When unstrained AlAs (zinc blende, F-43m) is measured, the highest zone-centre phonon is 363 cm⁻¹ (Raman). zinc-blende AlAs (F-43m) (-2.4% uniaxial strain along [110]) was studied in PBEsol (remark: without LO-TO splitting), where its highest Γ-point phonon frequency equals 361 cm⁻¹.
Within LDA, TiAg2In (Fm-3m) (remark: without LO-TO splitting) is found to have a highest Γ-point phonon frequency of 187 cm⁻¹.
Within PET-OMAD-S (machine-learned potential), InAlP2 (P-4m2) (remark: without LO-TO splitting) is found to have a highest Γ-point phonon frequency of 408 cm⁻¹.
In the lab, unstrained Mg2Sn (antifluorite, Fm-3m) shows a highest zone-centre phonon of 221 cm⁻¹ (ceramic, 300 K, Raman spectroscopy). Within PBEsol, antifluorite magnesium stannide (under biaxial strain of +1.5% in the (001) plane) (remark: without LO-TO splitting) is found to have a highest Γ-point phonon frequency of 220 cm⁻¹.
Within PET-OMat-S (machine-learned potential), TiAgAl2 (I-4m2) (remark: without LO-TO splitting) is found to have a highest Γ-point phonon frequency of 302 cm⁻¹.
half-Heusler ScNiSb was studied in PET-OMAD-S (machine-learned potential) (remark: without LO-TO splitting), where its highest Γ-point phonon frequency equals 245 cm⁻¹.
Within PBE, zinc blende SnGe (remark: without LO-TO splitting) is found to have a highest Γ-point phonon frequency of 220 cm⁻¹.
LiAg7 (Fm-3m) was studied in GFN1-xTB (tight binding) (remark: without LO-TO splitting), where its highest Γ-point phonon frequency equals 210 cm⁻¹.